DFT results

According to DFT-LDA, β-TiBr3 (pressurized to 1 GPa) has a largest spin moment on one atom of 0.000 μB.
According to r2SCAN meta-GGA, Sr2AsCl (#166) has a volume of 31.3 Å³/atom.
According to r2SCAN meta-GGA, Fe2BC (#38) has an energy of formation of 0.16 eV/atom.
At the DFT (PBEsol) level, ordered Mg0.5Cd0.25Zn0.25Se (#121) shows a mean electron mass of 0.13 m_e.
At the MACE-MPA-0 (machine-learned potential) level, Nb7Au (P4/mmm) shows a shear modulus (Hill average) of 45.60 GPa, a Young's modulus (Hill average) of 126.1 GPa, an elastic constant C11 of 253.5 GPa, an elastic constant C12 of 141.8 GPa, an elastic constant C13 of 140.3 GPa and an elastic constant C33 of 257.1 GPa.
At the SCAN+rVV10 level, alpha-SnS (-1.5% (001) biaxial strain) shows a mean in-plane stress, positive in tension of -0.512 GPa.
According to DFT-LDA, ordered Ga0.25Al0.75P0.25As0.75 (#8) has a volume of 22.0 Å³/atom.
According to OFR2, Ba2CrTaSO5 (#107) (remark: not the ground state) has a largest spin moment on one atom of 2.740 μB.
According to r2SCAN meta-GGA, LaGaSe2 (R-3m) has an energy of formation of -1.46 eV/atom.
According to r2SCAN0, YScIn2N4 (P2/m) (-1.2% biaxial strain in the (001) plane) has a calculated smallest direct gap of 4.266 eV.
According to r2SCAN meta-GGA, intermetallic HfNb5Pd2 (#71) ((100) biaxial strain, ε∥ = +2%, ε⊥ = 0) has a density of states within about 0.2 eV of the Fermi level of 1.075 states/eV per atom, an energy relative to the unstrained cell of 15.41 meV/atom and a mean in-plane stress, positive in tension of 6.675 GPa.
According to AM05, the copper chromium aluminum oxide Cu2CrAlO4 (#12) has a net moment of 0.00 μB/atom.
At the PET-MAD-S 1.6 (machine-learned potential) level, Ti2Ga3N5 (Imm2) shows a lowest optical phonon at the zone centre (negative if imaginary) of 128.2 cm⁻¹.
At the rigid-ion Morse (force field) level, the magnesium zirconium oxide MgZrO3 (#74) shows a volume of 12.0 Å³/atom.
At the r2SCAN meta-GGA level, Pb2GeSi2 (#166) shows a density of 6.425 g/cm³, a mean distance to the nearest neighbour of 2.529 Å, a lattice constant a of 3.744 Å, a lattice constant c of 69.39 Å and a mean distance from the Pb site to its 4 nearest neighbours of 3.288 Å.
According to HSE06+D3(BJ), MgBi2Te4 (R-3m) (remark: doubtful) has a mean electron mass of 0.19 m_e.
At the DFT (PBEsol) level, sphalerite (ZnS) (-2% (111) biaxial strain) shows an energy relative to the unstrained cell of 8.391 meV/atom and a mean in-plane stress, positive in tension of -3.372 GPa.
According to PET-OMAD-S (machine-learned potential), RbKAuBi (P21/m) (remark: without LO-TO splitting) has a top optical phonon of 153 cm-1.
According to PET-OMat-S (machine-learned potential), Heusler TaCo2Ga (-2.4% (001) biaxial strain) has a volume of 13.1 Å³/atom. As measured, unstrained TaCo2Ga (Fm-3m) has a volume of 12.99 Å³/atom (diffraction).
At the HSEsol level, the yttrium cobalt boride YCo3B2 (#191) (pressurized to 15 GPa) shows a lowest optical phonon at the zone centre (negative if imaginary) of 184.4 cm⁻¹.
At the PET-OMAD-S+D3(BJ) (machine-learned potential) level, Rb2TeS2 (#36) (remark: without LO-TO splitting) shows a top optical phonon of 318 cm-1.
According to r2SCAN meta-GGA, LuScAs2O8 (I-4m2) (+4.5% shear strain between [001] and [100]) (remark: without LO-TO splitting) has a top optical phonon of 923 cm-1.
At the DD-r2SCANH level, the sodium lanthanum telluride NaLaTe2 (#166) shows a calculated band gap of 2.43 eV.
At the r2SCAN+rVV10+SOC level, the lead tin selenide PbSnSe2 (#59) shows a volume of 27.6 Å³/atom.